First-principles data

r²SCAN gives vanadium at the W position (site 2 of 2) in W3Ta2C5 (space group Cm) (1 in 9) a unit-cell edge length a of 5.126 Å, a lattice parameter b of 14.79 Å, a c-axis length of 2.838 Å, an average distance from the impurity site to the 6 nearest atoms of 2.197 Å and a volumetric strain based on volume per atom of -0.596 %. rev-vdW-DF2 gives N_Se (site 3 of 4) in 4Ha-NbSe2 (1 in 24) an electronic density of states near the Fermi level (within about 0.4 eV) of 0.716 states/eV per atom. PBEsol+DMFT gives Co (space group P6/mmm) a largest lasting magnetic moment of any d shell in the paramagnetic regime of 0.804 μB, a largest unscreened (instantaneous) d-shell local moment of 1.615 μB and a quasiparticle mass enhancement 1/Z of 2.301. MACE-MPA-0 (machine-learned potential) predicts that Sn4Pt (space group Ccce) has a formation energy per atom of -0.3 eV per atom. rVV10 predicts that Te_Se (3-fold site) in As2SSe2 (space group C2/m) (1 in 12) has a ΔE_sub of 0.3 eV. r²SCAN gives the Al4CrHf(001) surface (space group Pmma) (6.6 Å film) an average nearest-neighbour interatomic distance of 2.671 Å, a film thickness measured between the outermost atomic centers of 4.347 Å and a shortest interatomic contact of 2.582 Å. GGA-PBEsol predicts that the ZnHgS2(010) surface (space group Pmn2_1) (8.0 Å film) has a computed VBM–CBM gap of 1.4 eV. GGA-PBEsol predicts that the Al2Mo4WTa(11-20) surface (space group R-3m) (4.4 Å film) has a γ_surf of 2.4 J m-2. SevenNet-l3i5 (machine-learned potential) predicts that the ZnCd2Mg2S5(010) surface (space group Cm) (8.0 Å film) has a γ_surf of 0.5 J m-2. DFT-LDA predicts that the SnSc2O2(100) surface (space group I4/mmm) (7.1 Å film) has an electronic density of states near the Fermi level (within about 0.2 eV) of 0.259 states/eV per atom. HSE predicts that the (010) surface of MgCdSeTe (space group Cc) (8.8 Å film) has an ionization potential (IP) of 6.3 eV. GGA-PBEsol gives the Zn2IrMg(100) surface (space group I4/mmm) (5.7 Å film) (remark: doubtful) an electronic density of states near the Fermi level (within about 0.2 eV) of 0.457 states/eV per atom. r2SCAN+rVV10 gives Bi_Pt in 1T-PtS2 (1 in 9) a total spin magnetic moment of the cell of 1 μB and a largest local spin magnetic moment μ_spin of 0.099 μB. optB88-vdW gives In2MgSr8 (space group Immm) an electronic density of states near the Fermi level (within about 0.4 eV) of 0.926 states/eV per atom. r²SCAN predicts that P_S (site 3 of 3) in AlNiY3S7 (space group P6_3) (1 in 14) has a largest local spin magnetic moment μ_spin of 1.206 μB. WC gives Ir2Hf2Ca (space group Fmmm) an electronic density of states near the Fermi level (within about 0.4 eV) of 0.609 states/eV per atom. PET-OMat-S (machine-learned potential) gives Al3CuNi3 (space group R3m) an atomic volume of 13 Å³ per atom. r²SCAN predicts that BiSn5In2Ni4 (space group P-42m) has a ρ_calc of 8.580 g/cm³, an average nearest-neighbour interatomic distance of 2.701 Å, a unit-cell edge length a of 6.245 Å, a c-axis length of 6.287 Å, a mean separation ⟨d⟩ between tin and its 4 closest neighbors of 2.707 Å and a mean separation ⟨d⟩ between bismuth and its 4 closest neighbors of 2.737 Å. AM05 predicts that Au3Pd (space group P6_3/mmc) (remark: doubtful: it includes the strain energy of another functional's geometry) has a formation energy per atom of 0.0 eV per atom. In the lab, Au3Pd (alloy, Fm-3m) shows a formation enthalpy of -32 kJ/mol (298 K, direct reaction calorimetry). r2SCAN+D4 gives neutral V_As (site 4 of 4) in AlGa2BAs4 (space group Cm) (48-atom cell, from the pure elements) a defect formation energy of 3.9 eV. GGA-PBEsol gives neutral Zn_Y in Zn2IrY3Mg3 (space group P31m) (27-atom cell, from the pure elements) a defect formation energy of 1.3 eV. BEEF-vdW predicts that a two-dimensional crystal of TiGeTe4 (space group Cmc2_1) (1 layer) has a CBM depth below vacuum of 4.3 eV. rev-vdW-DF2 predicts that the Ag2SrGeSi(100) surface (space group I4mm) (4.4 Å film) (remark: doubtful: it includes the strain energy of another functional's geometry) has a γ_surf of 1.1 J m-2. GGA-PBEsol gives the In4Au5Co(010) surface (space group Cm) (6.6 Å film) (remark: doubtful) a work function of 4.5 eV. r²SCAN predicts that neutral O_i in SnLa5Ge2 (space group Fmmm) (32-atom cell) has an electronic density of states near the Fermi level (within about 0.4 eV) of 0.896 states/eV per atom. PBEsol+DMFT predicts that Ru2CoAl2 (space group I4/mmm) has a largest lasting magnetic moment of any d shell in the paramagnetic regime of 1.575 μB, a largest unscreened (instantaneous) d-shell local moment of 1.923 μB and a quasiparticle mass enhancement 1/Z of 2.934. HSE predicts that GaInNb4B2 (space group P-6m2) has an electronic density of states near the Fermi level (within about 0.4 eV) of 0.251 states/eV per atom. r2SCAN+D3(BJ)-ATM predicts that neutral Rh_Ga (5-fold site) in AlGa3Rh4La2 (space group P-4m2) (30-atom cell) has an electronic density of states near the Fermi level (within about 0.4 eV) of 0.520 states/eV per atom. SevenNet-l3i5 (machine-learned potential) predicts that ZnCu2CaBa2O6 (space group P4/mmm) has a single-crystal elastic constant C44 of 19.01 GPa, a ν_VRH of 0.297, a polycrystalline longitudinal sound velocity of 4.839 km s⁻¹, a polycrystalline shear wave velocity of 2.600 km s⁻¹ and a Debye characteristic temperature from elastic data of 342.8 K. GGA-PBEsol gives CaIn3Bi2 (space group C2/c) a unit-cell edge length a of 11.67 Å, a lattice parameter b of 6.594 Å, a c-axis length of 9.696 Å, a ρ_calc of 7.899 g/cm³, an average nearest-neighbour interatomic distance of 3.144 Å and an angle β between the conventional lattice vectors a and c of 115.2 °. GGA-PBEsol gives N_O (next to 2 Cd, 1 Ga and 1 In) in GaInCdO4 (space group Cm) (1 in 16) a total spin magnetic moment of the cell of 1 μB and a largest local spin magnetic moment μ_spin of 0.517 μB. DFT-LDA gives neutral Al_Pt (site 2 of 3) in Al3CuPt4Sr2 (space group P-4m2) (30-atom cell, from the pure elements) (remark: doubtful: it includes the strain energy of another functional's geometry) a defect formation energy of 1.5 eV.